{"formula": "PbSrCrBiSe₆", "sg": "F4̄3m, #216", "xc": "GGA-PBE", "density [g cm⁻³]": 5.988, "average nearest-neighbor distance ⟨d_NN⟩ [Å]": 2.729, "unit-cell edge length a [Å]": 10.45, "average of the 12 shortest interatomic distances from the Pb site [Å]": 3.700}
{"formula": "RbLiH₂", "sg": "P4/mmm, #123", "xc": "PBE0", "calculated min. direct gap [eV]": 3.619}
{"formula": "Ru₂RhAl", "sg": "P2/m, #10", "case": "at 5 GPa", "xc": "GGA-PBE", "calculated band gap [eV]": 0.00}
{"formula": "Al2PAs", "sg": "R3m", "case": "-1% uniaxial strain along [1-100]", "xc": "r2SCAN+D3(BJ)", "E(ε) − E(0) [meV atom⁻¹]": 0.863, "uniaxial stress (tension positive) [GPa]": -1.289}
{"formula": "GaPO₄ (gallium orthophosphate)", "sg": "I4̄, #82", "xc": "PET-OMAD-S (machine-learned potential)", "B_0 [GPa]": 25}
{"formula": "TaWCo₆", "sg": "P4/mmm, #123", "xc": "r²SCAN", "density of states within about 0.2 eV of the Fermi energy [states/eV per atom]": 0.866}
{"formula": "YPd₂Si₂", "sg": "I4/mmm, #139", "xc": "GGA-PBEsol", "c-axis resistivity scaling figure of merit (ρ_0λ) [10⁻¹⁶ Ω m²]": 7.476}
{"formula": "HfZrSi₂", "sg": "Pmm2, #25", "xc": "AM05", "calculated band gap [eV]": 0.00}
{"formula": "Tl₂Ge₂Cl₃Br₃", "sg": "P4̄m2, #115", "xc": "HSE06@PBE", "calculated band gap [eV]": 0.69}
{"formula": "Mg₂CdIn₂SiO₈", "sg": "Cm, #8", "case": "+1.6% biaxial strain in the (001) plane, other dimensions held", "xc": "r²SCAN", "E(ε) − E(0) [meV atom⁻¹]": 6.280, "mean in-plane stress σ_∥ (positive = tensile) [GPa]": 5.409}
{"formula": "TiMoN₂", "sg": "P6̄m2, #187", "xc": "WC", "formation enthalpy [eV per atom]": -1.30}
{"formula": "MgHgZnS₃", "sg": "P3m1, #156", "xc": "MACE-MPA-0 (machine-learned potential)", "formation enthalpy [eV per atom]": -0.76}
{"formula": "LaIrP", "sg": "I4₁md, #109", "case": "-0.75% biaxial strain in the (110) plane", "xc": "r²SCAN", "density of states within about 0.2 eV of the Fermi energy [states/eV per atom]": 0.600, "E(ε) − E(0) [meV atom⁻¹]": 1.667, "mean in-plane stress σ_∥ (positive = tensile) [GPa]": -1.681}
{"formula": "Ca₃F₂Br₄", "sg": "I4/mmm, #139", "xc": "PET-MAD-S 1.6 (machine-learned potential)", "B_0 [GPa]": 22}
{"formula": "SiBr₃ (hexabromodisilane)", "sg": "C2/m, #12", "xc": "SevenNet-l3i5+D3(BJ) (machine-learned potential)", "lowest optical-branch frequency at the BZ center (negative for an imaginary mode) [cm^-1]": 20.48}
{"formula": "W3ZrSe8", "sg": "P-6m2", "xc": "GFN1-xTB (tight binding)", "Hill shear modulus [GPa]": 27.24, "E_VRH [GPa]": 69.47, "elastic constant C11 [GPa]": 148.9, "elastic constant C12 [GPa]": 38.30, "elastic constant C13 [GPa]": 13.52, "elastic constant C33 [GPa]": 72.29}
{"formula": "Al₃NPSb", "sg": "Cm, #8", "case": "+1% uniaxial strain along [100]", "xc": "DFT-LDA", "volume per atom [Å³/atom]": 18.1}
{"formula": "ScGaN₂", "sg": "P3m1, #156", "case": "on the lattice of InGaN2", "xc": "HSE", "calculated min. direct gap [eV]": 2.978}
{"formula": "MgZnO2", "sg": "P4mm", "case": "+1.5% uniaxial strain along [001]", "xc": "vdW-DF-cx", "calculated min. direct gap [eV]": 2.926, "measured": "MgZnO2 (alloy, P63mc): band gap = 4.5 eV (film)"}
{"formula": "W3MoSe8", "sg": "Pmm2", "case": "+1.2% uniaxial strain along [010]", "xc": "HSE06@PBE", "calculated min. direct gap [eV]": 1.502}
{"formula": "W3MoO12", "sg": "P4/mmm", "case": "-1% biaxial strain in the (110) plane", "xc": "DFT-LDA", "E(ε) − E(0) [meV atom⁻¹]": 4.229, "mean in-plane stress σ_∥ (positive = tensile) [GPa]": -4.757}
{"formula": "SbBiCl₄I₄", "sg": "Pmmm, #47", "case": "on the lattice of SbNbCl4I4", "xc": "PBE+D3(BJ)", "average nearest-neighbor distance ⟨d_NN⟩ [Å]": 2.715, "average of the 2 shortest interatomic distances from the Bi site [Å]": 2.626}
{"formula": "SnGe₄Si₇", "sg": "Cm, #8", "case": "+1.5% uniaxial strain along [010]", "xc": "GFN1-xTB (tight binding)", "remark": "doubtful: the gap is so narrow that the bands may be inverted", "electron band mass [m_e]": 0.33}
{"formula": "2H-tungsten diselenide", "case": "-0.75% biaxial strain in the (0001) plane", "xc": "GFN1-xTB (tight binding)", "volume per atom [Å³/atom]": 18.6, "measured": "unstrained WSe2 (P63/mmc): volume = 20.26 Å³/atom (diffraction)"}
{"formula": "In₃PAsSb", "sg": "P3m1, #156", "xc": "r2SCAN0", "calculated band gap [eV]": 0.82}
{"formula": "cotunnite-type calcium hydride", "case": "-2.4% biaxial strain in the (010) plane, other dimensions held", "xc": "PBE+D3(BJ)", "E(ε) − E(0) [meV atom⁻¹]": 5.057, "mean in-plane stress σ_∥ (positive = tensile) [GPa]": -3.091}
{"formula": "Sn₂OF₂", "sg": "C2/m, #12", "xc": "HSE06@PBE", "calculated min. direct gap [eV]": 3.381}
{"formula": "MoWTe₄", "case": "2D form", "xc": "optB86b-vdW", "valence band maximum below the vacuum level [eV]": 4.96}
{"formula": "Ba2InNbO6", "sg": "P4/mmm", "case": "+2% biaxial strain in the (001) plane", "xc": "SevenNet-l3i5 (machine-learned potential)", "remark": "without LO-TO splitting", "highest Γ-point phonon frequency [cm^-1]": 740}
{"formula": "InGaPSb", "sg": "P3m1", "case": "+2.4% biaxial strain in the (0001) plane, other dimensions held", "xc": "DFT-LDA", "lowest optical-branch frequency at the BZ center (negative for an imaginary mode) [cm^-1]": 45.41}
{"formula": "Nb₃W₃Co₆Ag", "sg": "Cm, #8", "xc": "AM05", "remark": "doubtful: it includes the strain energy of another functional's geometry", "formation enthalpy [eV per atom]": 0.01}
{"formula": "Pb₂HgS₃", "sg": "P3̄m1, #164", "xc": "rSCAN", "electron band mass [m_e]": 0.18}